Simulation summary

Within DFT-r2SCAN, La₂Ni₂In (P4/mbm) is found to have a formation energy of -0.4 eV per atom.

Ac₃AlSe₆ (Cmc2₁) was studied in DFT-HSE06, where its calculated band-gap energy equals 2.8 eV.

GeSiTe₃ (P2₁/c) was studied in r²SCAN+rVV10, where its mean atomic volume equals 31 Å³ per atom.

Within DFT-r2SCAN, SrZn₁₁ (I4₁/amd) is found to have a mass density of 7.02 g/cm^3, an E_compound − E_competing phases of 16 meV per atom, a cohesive energy Ec of 1.71 eV per atom and a N(EF) of 0.16 per eV per atom.

Within a hybrid's calculation of manganese's light (HSE06 ΔSCF on r²SCAN+U's structure, scaled to measurement), CaGe2O5 (P-1) is found to have an Eem(Mn²⁺) of 2.033 eV.

Within r²SCAN+U, ZnNiSi₂O₆ (C2/c) is found to have a bulk modulus B of 109 GPa.

Within r²SCAN+rVV10, InZr₂S₄ (P2/m) is found to have a formation energy of -1.5 eV per atom.

Within r²SCAN+rVV10, CoGa₁₁Se₃₀ (P1) (remark: the magnetic order is undecided) is found to have a largest atomic magnetic moment of 1.89 Bohr magnetons, a saturation magnetisation μ_0M_s of 0.02 T and an E(lowest non-FM order) − E(FM) of 0.0 meV per magnetic atom.

Pd₄ZnSi (Pnma) was studied in DFT-r2SCAN, where its mean atomic volume equals 14 Å³ per atom.

Pb (lead) (Fm-3m) was studied in DFT-PBEsol, where its rigidity modulus equals 12 GPa and its modulus of elasticity in tension equals 34 GPa. In experiments on it, the shear modulus is 5.5 GPa (typical value) and the Young's modulus is 16 GPa (fcc, 298 K).

CoSn (P6/mmm) was studied in DFT-r2SCAN, where its Wulff shape elongation equals 1, its degree of flatness of the equilibrium particle shape equals 1.056, its area-weighted mean surface energy from the Wulff construction equals 1.20 J/m2, its formation energy of a 5 nm nanoparticle equals 0.213 eV per atom and its sphericity Ψ of the equilibrium particle shape equals 0.96.

Hf2MoO6 (P-1) was studied in r²SCAN+U, where its calculated band-gap energy equals 1.5 eV.

Ba₃NiRu₂O₉ (P6₃/mmc) was studied in DFT-r2SCAN, where its mean atomic volume equals 13 Å³ per atom.

Within optB86b-vdW, α-lead(II) oxide (P4/nmm) is found to have a mass density of 9.11 g/cm^3 and an E_compound − E_competing phases of -191 meV per atom. Experimentally, PbO (P4/nmm) has a density of 9.335 g/cm³ (litharge (red)).

stannite Cu₂ZnGeTe₄ was studied in DFT-HSE06, where its calculated band-gap energy equals 0.4 eV.

Within the study of a defect (r²SCAN+rVV10, against HSE06's band edges), an interstitial H atom (Hᵢ) in Ca₃Ga₂P₄ (C2/c) is found to have a defect formation energy for a midgap Fermi level, minimized over the allowed atomic chemical potentials of 0.97 eV.

TbPt₂Be₂ (I4/mmm) was studied in DFT-r2SCAN (remark: 4f moments left out), where its total magnetic moment per atom equals 0.0 μB per atom.

A (11-20) slab of In₂WO₆ (P321) was studied in DFT-r2SCAN, where its surface energy equals 1.2 J/m2.

Within r²SCAN+rVV10, a (20-21) slab of CdAl₅ (P6/mmm) is found to have a surface energy of 0.6 J/m2.

Ho₂VO₄(PO₄) (I-4m2) was studied in DD-r²SCANH (remark: 4f levels left out), where its minimum direct energy gap less the fundamental gap with the dielectric-dependent hybrid DD-r²SCANH equals 0.00 eV.

Within r²SCAN+rVV10, La₁₆TiCu₁₅Sb₃₂ (I-42m) is found to have a mass density of 7.41 g/cm^3, an E_compound − E_competing phases of 8 meV per atom, a cohesive energy Ec of 4.35 eV per atom and a N(EF) of 0.19 per eV per atom.

A neutral O vacancy (V(O)) in Na₂Ni₂B₁₂O₂₁ (C2/c) (O-rich growth conditions) was studied in DFT-r2SCAN, where its formation energy E_f equals 5.8 eV.

ordered Mg₀.₅Hg₀.₂₅Zn₀.₂₅Se (I-42m) was studied in DFT-HSE06, where its calculated minimum direct energy gap equals 2.09 eV, its mass density equals 5.00 g/cm^3 and its E_compound − E_competing phases equals 11 meV per atom.

Within DFT-r2SCAN, Sr₂Rh₂Ga (C2/c) is found to have a total magnetic moment per atom of 0.0 μB per atom.